DFT results

[HSE06 hybrid DFT] HfCs4Se4 (space group I-42m): computed direct band gap = 3.69 eV, computed electronic band gap Eg with SOC included = 3.62 eV, computed smallest same-k valence-to-conduction gap with SOC = 3.62 eV
[HSE06 hybrid DFT] V2CaO4 (space group Fddd): computed direct band gap = 2.70 eV; vs measured: V2CaO4 (Pnma): optical gap 0.07 eV (onset of optical conductivity, optical conductivity from reflectivity)
[HSE06 hybrid DFT] Pb2As3O6Cl (space group Pnma): computed direct band gap = 4.60 eV, computed electronic band gap Eg with SOC included = 4.25 eV, computed smallest same-k valence-to-conduction gap with SOC = 4.28 eV
[HSE06 hybrid DFT] ReNa3Cl7 (space group Cm): computed direct band gap = 3.21 eV
[GW (G0W0@r²SCAN)] Zr2Ba3S7 (space group I4/mmm): computed direct band gap = 1.93 eV, QP weight at the VBM = 0.74, quasiparticle residue at the bottom of the conduction band = 0.77, computed electronic band gap Eg with SOC included = 1.55 eV, computed smallest same-k valence-to-conduction gap with SOC = 1.89 eV; vs measured: Zr2Ba3S7 (P42/mnm): band gap 1.28 eV (single crystal, 295 K, photoluminescence peak)
[HSE06 hybrid DFT] Rb2MgBe2Se4 (space group C2/m): computed direct band gap = 3.53 eV, computed electronic band gap Eg with SOC included = 3.53 eV
[HSE06 hybrid DFT] BaTiGe2O7 (space group C2): computed direct band gap = 4.65 eV, computed electronic band gap Eg with SOC included = 4.54 eV
[HSE06 hybrid DFT] NbCa2N3 (space group C2/c): computed direct band gap = 2.05 eV, computed electronic band gap Eg with SOC included = 1.85 eV
[HSE06 hybrid DFT] Ra2TeSe (space group R-3m): computed direct band gap = 2.85 eV, computed electronic band gap Eg with SOC included = 2.36 eV, computed smallest same-k valence-to-conduction gap with SOC = 2.55 eV
[HSE06 hybrid DFT] Ga2HgLi2Cl6 (space group P-1): computed direct band gap = 4.06 eV, computed electronic band gap Eg with SOC included = 3.86 eV, computed smallest same-k valence-to-conduction gap with SOC = 4.04 eV
[HSE06 hybrid DFT] C24H18BrCo2KO8 (space group P-1): computed direct band gap = 3.23 eV, computed electronic band gap Eg with SOC included = 3.11 eV, computed smallest same-k valence-to-conduction gap with SOC = 3.11 eV
[HSE06 hybrid DFT] PbPdCl4 (space group I-4m2): computed direct band gap = 2.91 eV, computed electronic band gap Eg with SOC included = 2.24 eV, computed smallest same-k valence-to-conduction gap with SOC = 2.24 eV